DFT results

At the PET-OMAD-S (machine-learned potential) level, orthorhombic SnO2 [Imma, #74] shows a volume of 21.7 Å³ per atom. When SnO2 (P42/mnm) is measured, the volume is 11.92 Å³/atom (diffraction).